Calculated properties

formula	space group	case	method	remark	result	lab value
cubic perovskite barium zirconium oxide	-	initial space group: Pm-3m	DFT (PBEsol)	-	crystallographic density D_x 6.277 g/cc; avg. NN distance r_NN 2.264 Å; lattice constant a 4.182 Å; shortest Zr–X distance (X any atom) 2.091 Å	density = 6.26 g/cm³ (cubic, theoretical density), a = 4.193 Å (cubic perovskite)
Na₂MgH₄	I4/mmm	-	r2SCAN0	-	volume 12 Å³/atom	-
CsLi₃Ta₄Se₁₂	Im-3	-	rSCAN	doubtful: the gap is so narrow that the bands may be crossed or inverted	theoretical minimum direct energy gap 0.094 eV	-
NbMo2S3Se3	P3m1	+1% uniaxial strain along [1-100]	r2SCAN+rVV10	-	density of electronic states g(E) within roughly 0.2 eV on either side of the Fermi level 0.305 states/eV per atom	-
Pt₃Ag₅	Cmmm	+2.25% shear, axes [100] and [010]	EAM (force field)	-	E(ε) − E(0) 1.270 meV atom⁻¹; shear stress component 1.163 GPa	-
YSc2Pb4	Immm	-	rev-vdW-DF2	doubtful: it includes the strain energy of another functional's geometry	formation enthalpy -0.2 eV per atom	-
LaCu₇O₁₂	Im-3	-	MACE-MPA-0 (machine-learned potential)	-	VRH shear modulus G 59.75 GPa; VRH Young's modulus 160.1 GPa; second-order elastic constant C11 238.7 GPa; second-order elastic constant C12 130.9 GPa; second-order elastic constant C44 63.98 GPa; polycrystalline Poisson's ratio ν (Hill average) 0.340	-
RbLaSe₂	R-3m	-	CHGNet 0.3.0 (machine-learned potential)	-	volume 35 Å³/atom	volume = 33.60 Å³/atom (153 K, diffraction)
Sc₃Ga₂Al₂N₇	R3m	-	DFT (r2SCAN)	-	formation enthalpy -1.3 eV per atom	-
BaAgCu₂	R-3m	-	PET-OMat-S (machine-learned potential)	-	VRH shear modulus G 14.26 GPa; VRH Young's modulus 38.33 GPa; second-order elastic constant C11 82.03 GPa; second-order elastic constant C12 53.09 GPa; second-order elastic constant C13 15.30 GPa; second-order elastic constant C33 57.89 GPa	-
FeMnPt₃Ni	P4mm	under an applied pressure of 2 GPa	DFT (PBEsol)	not the ground state	volume 13 Å³/atom	-
Ta₃VCo₂	Fmm2	uniaxial [001] strain of +1%	r2SCAN+SOC	-	density of electronic states g(E) within roughly 0.2 eV on either side of the Fermi level 0.892 states/eV per atom	-
NiFe	Pm-3m	-	DFT (PBEsol)	-	volume 11 Å³/atom	NiFe (P4/mmm): volume = 11.49 Å³/atom (diffraction)
Co2Ni2Cu3	Imm2	-1.5% uniaxial strain along [001]	PBEsol+DMFT	-	largest screened d-shell local moment in the paramagnetic phase 1.292 Bohr magnetons; largest instantaneous d-electron local moment 1.720 Bohr magnetons; quasiparticle mass enhancement 1/Z 3.357	-
LaAsO₄ (lanthanum orthoarsenate)	I4₁/amd	-3% (001) biaxial strain	DFT (PBEsol)	-	theoretical minimum direct energy gap 3.995 eV	-
Ca₃MgO₁₂	C2	-	DFT (PBEsol)	-	volume 11 Å³/atom	-